Simulation summary

Zn2SSe (P3m1), phosphorus incorporated on the sulfur sublattice (site 4 of 4), P doping level: 8.33% | PBEsol (remark: doubtful) | net spin moment of the cell 0.019 μB | largest spin moment on one atom 0.002 μB
potassium fluoride (Fm-3m), (001) face, film 8.1 angstroms in thickness | PBE0@PBE | ionization energy 8.18 eV; vs experiment: KF (Fm-3m): ionisation energy 10.44 eV (photoelectric threshold)
B2 MnV, (110) face, film 11.9 angstroms in thickness | LDA (remark: doubtful) | mean distance to the nearest neighbour 2.390 Å | distance between the film's outermost nuclei 9.913 Å | shortest distance between two atoms 2.314 Å
Sn2Pb6Se3Te5 (Amm2) | PBEsol | formation energy -0.40 eV per atom
GeBi2Te4 (I-4m2) | PBEsol | formation energy -0.05 eV per atom; vs experiment: GeBi2Te4 (R-3m): formation enthalpy -0.2218 eV/atom (298 K, EMF)
NiAs-type chromium monoantimonide (P63/mmc), (11-20) face, film 5.9 angstroms in thickness | PBEsol | mean distance to the nearest neighbour 2.660 Å | distance between the film's outermost nuclei 3.923 Å | shortest distance between two atoms 2.657 Å
LiCrSSe (R3m), (11-20) surface, 3.6 Å film | PBE | work function 4.77 eV
NbZrCN (P4/mmm), (110) face, film 9.1 angstroms in thickness | PBE | work function 2.97 eV
TiZrSr2O6 (I4/m), (100) face, film 5.7 angstroms in thickness | r2SCAN | calculated smallest direct gap 4.055 eV
epsilon-gallium monotelluride, 2D slab, 1 monolayer | rev-vdW-DF2 | calculated smallest direct gap 1.747 eV; vs experiment: GaTe (P63/mmc): smallest direct gap 1.45 eV (film, optical transmission)
Bi4Sb4TeSe11 (Pm) | PBE+D3(BJ) | density 6.964 g/cm³ | mean distance to the nearest neighbour 2.872 Å | lattice constant a 7.111 Å | lattice constant b 4.104 Å | lattice constant c 19.10 Å | β of the conventional cell 97.18 °
tetragonal AISe, (110) face, film 13.1 angstroms in thickness | MS2 (remark: doubtful: it includes the strain energy of another functional's geometry) | surface energy 0.30 J/m²
TiNb2N3 (Cmcm), (010) surface, 7.6 Å film | r2SCAN | surface energy 2.21 J/m²
InGa2PAs2 (P3m1), Mg substituting for Ga (next to 1 As and 3 P), 1 in 8 | PBE | lattice constant a 4.106 Å | lattice constant c 10.20 Å | mean distance from the doped site to its 4 nearest neighbours 2.552 Å | change in volume per atom 0.683 %
InGaAl2O6 (R3), neutral In-on-Ga antisite, 40-atom cell | HSE06@PBE | calculated widest gap near the Fermi level 4.410 eV | calculated gap between filled and empty levels 4.410 eV
InGaSbAs (R3m), (11-20) surface, 8.8 Å film | RPBE (remark: doubtful: it includes the strain energy of another functional's geometry) | surface energy 0.19 J/m²